Computed values

CsFeO2 (space group Pnma) was studied in r2SCAN+U+rVV10, where its site magnetic moment (max.) equals 3.65 μ_B, its magnetisation μ_0M equals 0.00 T and its E(lowest non-FM order) − E(FM) equals -357 meV per magnetic atom. Experiment gives CsFeO2 (Pbca) an ordered moment of 3.9 μB (for Fe, neutron powder diffraction).
Be2MnNi2 (space group P4/mmm) was studied in r2SCAN meta-GGA (remark: the magnetic order is undecided), where its site magnetic moment (max.) equals 3.62 μ_B, its magnetisation μ_0M equals 0.00 T and its abs((N_↑ − N_↓)/(N_↑ + N_↓)) at E_F equals 0.0 %.